Crystal  Space group  System  Method  Remark  Result  measured
trigonal ordered NbS$_{0.5}$Se$_{0.5}$Te  P3m1  -0.5% (0001) biaxial strain  r2SCAN+rVV10  -  a 3.530 Å; cell parameter along the c axis 26.81 Å; ρ 6.337 g/cc; average nearest-neighbor distance ⟨d$_{NN}$⟩ 2.622 Å; minimum distance from Se to its nearest neighbors 2.584 Å; d$_{max}$ from Se to its first coordination shell 2.585 Å  -
tetragonal InGa$_{2}$TiP$_{4}$  P$\bar{4}$2m  at the lattice parameters of InGa$_{2}$AlP$_{4}$  PBEsol+DMFT  -  long-time d-shell moment in the paramagnet (maximum over sites) 0.682 μ_B; max. instantaneous d moment 1.631 μ_B; quasiparticle mass renormalization 1.675  -
monoclinic CoCu$_{2}$Al$_{4}$  C2/m  +2% (001) biaxial strain  HSE  -  electronic density of states near the Fermi level (within about 0.2 eV) 0.328 states/eV per atom  -
orthorhombic MgSnPSb  I2$_{1}$2$_{1}$2$_{1}$  at the lattice parameters of MgSnPAs  HSE  -  effective mass of electrons 0.22 m_0  -
tetragonal Ba$_{2}$MgWO$_{6}$  P4/mmm  P4/mmm atomic arrangement with 33% mixed pairs  r²SCAN  -  ρ 7.035 g/cc; average nearest-neighbor distance ⟨d$_{NN}$⟩ 2.100 Å  -
rhombohedral AgBiSe2  R-3m  at 1.5 GPa  HSE  -  average volume per atom 24.3 Å³ per atom  AgBiSe2 (R-3m) at ambient pressure: volume 24.77 Å³/atom (diffraction)
NiAlSn  F-43m  -  GGA-PBEsol  -  incompressibility 116 GPa  -
Cu2HfTe3  P21/m  -  PET-OMat-S (machine-learned potential)  doubtful: it includes the strain energy of another functional's geometry  E$_{f}$ -0.47 eV atom⁻¹  -
triclinic Fe$_{4}$As$_{3}$PSe$_{4}$  P1  P1 atomic arrangement with 50% mixed pairs  HSE  -  average volume per atom 15.1 Å³ per atom  -
Cu3PtZn  C2/c  -  GGA-PBEsol  -  incompressibility 178 GPa  -
chalcopyrite CdGeP$_{2}$  I$\bar{4}$2d  +2.4% (110) biaxial strain  GGA-PBEsol  -  average volume per atom 22.9 Å³ per atom  unstrained CdGeP2 (I-42d): volume 22.15 Å³/atom (diffraction)
trigonal In$_{4}$NP$_{2}$Sb  P3m1  P3m1 atomic arrangement with 20% mixed pairs  MS-PBEl  doubtful: it includes the strain energy of another functional's geometry  energy per atom referenced to the P3m1-ordered phase with 40% unlike pairs -0.320 meV/atom  -
tetragonal CsTlLi$_{2}$Br$_{4}$  I$\bar{4}$2m  -  HSEsol  -  calculated energy band gap 4.45 eV  -
monoclinic SbCl$_{5}$  P2$_{1}$/c  -  HSE06+D3(BJ)  -  calculated energy band gap 2.96 eV  -
hexagonal Be$_{3}$N$_{2}$  P6$_{3}$/mmc  -  optB88-vdW  -  effective mass of electrons 0.36 m_0  -
orthorhombic ErSeI  Pmmn  +1% (001) biaxial strain  HSE06+D3(BJ)  not the ground state  magnetic moment per atom 1.00 μB/atom  -
rhombohedral Na$_{5}$H$_{4}$F  R$\bar{3}$m  +1% (0001) biaxial strain  mBJ  -  calculated energy band gap 7.30 eV  -
tetragonal ordered Hf$_{0.5}$Ti$_{0.5}$O$_{2}$  P$\bar{4}$2$_{1}$m  +0.5% (001) biaxial strain  GGA-PBEsol  -  calculated energy band gap 2.32 eV  Hf0.5Ti0.5O2 (orthorhombic, Pbcn): optical gap 3.42 eV (nanostructure, nanocrystalline sputtered film, allowed indirect transition, optical transmission)
Li3ClI2  Imm2  -  r²SCAN  -  E$_{f}$ -1.69 eV atom⁻¹  -
As$_{2}$Te$_{3}$  -  two-dimensional structure  r²SCAN  -  CBM depth below vacuum 4.21 eV  -
orthorhombic Ca$_{4}$AgTiN$_{2}$  Amm2  -  DFT-LDA  -  electronic density of states near the Fermi level (within about 0.2 eV) 0.547 states/eV per atom; spin polarization around the Fermi energy 30.08 %; largest local magnetic moment (spin contribution) 2.126 μ_B  -
BeZnSeTe  Pmm2  -1% biaxial strain in the (010) plane  r²SCAN  -  lowest optical-branch frequency at the BZ center (negative for an imaginary mode) 85.28 1/cm; ⟨ε$_{∞}$⟩ 6.744; n$_{avg}$ (long-wavelength limit, mean over directions) 2.597  -
tetragonal PbPdBN  P4/nmm  -  PET-OMat-S (machine-learned potential)  -  elastic stiffness constant C$_{11}$ 148.7 GPa; elastic stiffness constant C$_{12}$ 87.33 GPa; elastic stiffness constant C$_{13}$ 60.26 GPa; elastic stiffness constant C$_{33}$ 89.73 GPa; elastic stiffness constant C$_{44}$ -249.9 GPa  -
cubic TiCu$_{3}$  Pm$\bar{3}$m  -  HISS  -  magnetic moment per atom 0.65 μB/atom  -
GaAlBSb3  Cm  -  r2SCAN+D3(BJ)  doubtful: it includes the strain energy of another functional's geometry  E$_{f}$ 0.05 eV atom⁻¹  -
TaB  Fm-3m  -  HSE  -  incompressibility 271 GPa  TaB (Cmcm): bulk modulus 302 GPa (compression measurement)
cubic MgYCu$_{2}$  Fm$\bar{3}$m  -  GGA-PBEsol  -  a 6.559 Å; ρ 5.655 g/cc; average nearest-neighbor distance ⟨d$_{NN}$⟩ 2.840 Å  -
trigonal TiNb$_{3}$Se$_{8}$  P$\bar{3}$m1  -  rMS-RPBEl  -  electronic density of states near the Fermi level (within about 0.4 eV) 0.522 states/eV per atom  -
B2 CoFe  Pm-3m  -  PBEsol+DMFT  -  long-time d-shell moment in the paramagnet (maximum over sites) 2.354 μ_B; max. instantaneous d moment 2.641 μ_B  -
hexagonal Ti$_{2}$TaC  P6$_{3}$/mmc  at 5 gigapascals  r²SCAN  -  electronic density of states near the Fermi level (within about 0.2 eV) 0.832 states/eV per atom  -
monoclinic CoNiSi$_{2}$  P2$_{1}$  -  MACE-MPA-0 (machine-learned potential)  -  average volume per atom 10.9 Å³ per atom  -
monoclinic ordered La$_{4}$PtSeTe$_{0.5}$S$_{1.5}$  C2/m  -1.5% (100) biaxial strain  r²SCAN  -  d$_{max}$ from Se to its first coordination shell 3.113 Å; ε$_{zz}$ (z normal to the (100) plane) 0.795 %  -